DFT results

Within HSE06@PBE, calcium zirconium oxide (#148) is found to have a calculated band gap of 6.76 eV.
Within PBE, Co₃NiB₂ (#42) ([010] axis strained uniaxially by +0.75%) is found to have a lattice constant a of 4.185 Å, a lattice constant b of 7.112 Å, a lattice constant c of 7.011 Å, a density of 8.184 g/cm³, a mean distance to the nearest neighbour of 2.121 Å and a shortest distance from Co to its first shell of neighbours of 2.127 Å.
AgCrHfS₄ (#10) (ε = +1.6% along [100], all other strain components zero) was studied in HSE03, where its calculated band gap equals 1.07 eV.
Within PBEsol, Mn₃Sn (#194) (ε_biax = +1% in the (0001) plane, all other strains zero) (remark: doubtful) is found to have a density of states within about 0.2 eV of the Fermi level of 0.963 states/eV per atom and a spin polarisation near the Fermi level of 11.44 %.
Within PBE+U, Mg₂TiGeO₆ (#146) is found to have a mean electron mass of 1.44 m_e.
BiGaPSb (Pmm2) was studied in PBEsol, where its lowest optical phonon at the zone centre (negative if imaginary) equals 42.45 cm⁻¹.
Within PBE, beta-lithium nitride (ε_biax = +2.25% in the (101̄0) plane, all other strains zero) is found to have a mean electronic relative permittivity of 5.429 and a long-wavelength refractive index (mean over directions) of 2.330. In experiments on unstrained Li3N (P6/mmm), the refractive index is 2.12 (at 589 nm, only one index listed).
Within PBE, ordered Mg₀.₇₅Zn₀.₂₅Se (#215) (lattice fixed to that of ZnCd₃Se₄) is found to have a bulk modulus of 34 GPa.
CoAl (R-3m) was studied in PBEsol, where its energy of formation equals -0.22 eV/atom. When CoAl (ξ) is measured, the formation enthalpy is -110 kJ/mol.
rutile HfO2 (P42/mnm) (-0.8% biaxial strain in the (001) plane) was studied in PBEsol, where its static permittivity equals 25.7. In the lab, unstrained HfO2 (phase not stated) shows a static permittivity of 25 (298 K).
Within PBEsol, FeNiB₂ (#26) ([010] axis strained uniaxially by +1.6%) is found to have an energy relative to the unstrained cell of 2.313 meV/atom and a uniaxial stress, positive in tension of 5.939 GPa.
Within vdW-DF-C09, ordered TiPdGe₀.₅Si₀.₅ (#31) is found to have a calculated band gap of 0.00 eV.
Within PET-MAD-S 1.6 (machine-learned potential), simple cubic tin is found to have a shear modulus (Hill average) of 24.92 GPa, a Young's modulus (Hill average) of 63.09 GPa, an elastic constant C11 of 106.6 GPa, an elastic constant C12 of 14.15 GPa, an elastic constant C44 of 16.05 GPa and a Poisson's ratio (Hill average) of 0.266. As measured, Sn (I41/amd) has a Young's modulus of 55 GPa (298 K) and a Poisson's ratio of 0.33 (293 K, annealed). As measured, Sn (tetragonal, I41/amd) has a shear modulus of 18.4 GPa.
ScCu₃In₂O₆ (#12) was studied in LDA (remark: doubtful: it includes the strain energy of another functional's geometry), where its energy of formation equals -1.76 eV/atom.
In₆Cr₂PtO₈ (#166) was studied in r2SCAN, where its net moment equals 0.35 μB/atom.
Within LDA, ZrPb2O6 (C222) (at 1.5 GPa) is found to have a calculated smallest direct gap of 1.633 eV.
Within PBE+D3(BJ), ordered InGa₀.₅Al₀.₅O₃ (#8) is found to have a calculated band gap of 1.50 eV.
Within PBE, NaYZr₂O₆ (#38) (at p = 3 GPa) is found to have a mean electron mass of 0.49 m_e.
ZrRuCo2Si4 (Pm) (at 8 GPa) was studied in PET-OMAD-S (machine-learned potential), where its volume equals 13.0 Å³/atom.
Within rev-vdW-DF2, Ge₂As₂Te₅ (#164) ((0001) plane strained biaxially by -2%) is found to have a volume of 27.2 Å³/atom.
Within HSE06@PBE, tetragonal CsAuI₃ (#139) ((100) plane strained biaxially by -2.4%) is found to have a calculated smallest direct gap of 1.119 eV. Measurements on unstrained CsAuI3 (mixed-valence double perovskite, I4/mmm) find a band gap of 1.31 eV (direct).
wurtzite cadmium telluride (#186) (ε_biax = +1% in the (0001) plane, all other strains zero) was studied in SevenNet-0 (machine-learned potential) (remark: without LO-TO splitting), where its top optical phonon equals 125 cm-1. Experiment gives unstrained CdTe (F-43m) a highest zone-centre phonon of 141 cm⁻¹ (Raman scattering).
YIn₂AlO₆ (#146) was studied in SevenNet-l3i5 (machine-learned potential), where its bulk modulus equals 149 GPa.
ordered Hf₀.₅Ti₀.₅O₂ (#12) was studied in PBEsol, where its lattice constant a equals 10.81 Å, its lattice constant b equals 3.914 Å, its lattice constant c equals 7.688 Å, its density equals 6.331 g/cm³, its mean distance to the nearest neighbour equals 1.944 Å and its β of the conventional cell equals 110.6 °. In the lab, Hf0.5Ti0.5O2 (Pbcn) shows a density of 7.21 g/cm³.